Computed values

crystal  symmetry  case  method  remark  calculated energy band gap [eV]  expt.
AgZn2Ga  R3m  -  GGA-PBEsol  -  0.00  -
monoclinic SiS2  C2/c, monoclinic  -  rev-vdW-DF2  -  2.56  -
hexagonal Hf2GaN  P63/mmc, hexagonal  (10-10) surface, 11.0 Å thin film  HSE12  -  0.00  -
monoclinic Al3GaBP5  Cm, monoclinic  -  r²SCAN+D3(BJ)  -  1.32  -
monoclinic InAl4AsSb3P  Cm, monoclinic  -  HSE  -  1.51  -
hexagonal Mg3Y3IrPt2  P-62m, hexagonal  (10-10) surface, 6.3 Å thin film  DFT-LDA  -  0.00  -
hexagonal Ba4IrCuZn2  P-6m2, hexagonal  (11-20) surface, 4.4 Å thin film  GGA-PBEsol  -  0.00  -
rock-salt InAs  Fm-3m  (110) surface, 4.0 Å film  HSE  -  0.00  bulk InAs (sphalerite, F-43m): band gap 0.36 eV (at Γ)
Co4NiIn5  P4/mmm  (110) surface, 6.5 Å film  HSE  -  0.00  -
trigonal Ta2NbCN2  P3m1, trigonal  (11-20) surface, 7.4 Å thin film  HSE  -  0.00  -
orthorhombic CsPb2Cl5  Immm, orthorhombic  (100) surface, 6.5 Å thin film  HSE  -  4.04  bulk CsPb2Cl5 (tetragonal layered, I4/mcm): optical gap 4.27 eV (optical absorption)
monoclinic Hf2ZrTiSe8  C2/m, monoclinic  -  HSE06+D3  -  0.68  -
orthorhombic TaNbC  Pmc21, orthorhombic  -  HSE  -  0.00  -
MgSc2Zn  P4mm  (110) surface, 6.6 Å film  HSE  -  0.00  -
ZrGa2  Cmmm  (010) surface, 12.8 Å film  r²SCAN  -  0.00  -
rhombohedral PtAgCu5Al  R3m, rhombohedral  (11-20) surface, 8.3 Å thin film  GGA-PBEsol  -  0.00  -
trigonal Y2ZrZn3  P-3m1, trigonal  (10-10) surface, 12.6 Å thin film  HSE  -  0.00  -
monoclinic Ca2RuRhO6  C2/m, monoclinic  (110) surface, 11.9 Å thin film  HSE  -  0.00  -
orthorhombic ZrUS2Se2  Pmn21, orthorhombic  -  mBEEF  -  0.00  -
orthorhombic IrSn4  Ccce, orthorhombic  -  HSE  -  0.00  IrSn4 (I41/acd): band gap 0 eV (a metal, no gap)
orthorhombic Hg4SSe3  Amm2, orthorhombic  -  r²SCAN  -  0.00  -
rhombohedral ZrSHBr  R3m, rhombohedral  -  evGW@r²SCAN  -  3.55  -
TaSiC2  Cm  (010) surface, 6.5 Å film  HSE  doubtful  0.46  -
trigonal Sc2GaF9  P-3m1, trigonal  -  GLLB-SC  -  11.26  -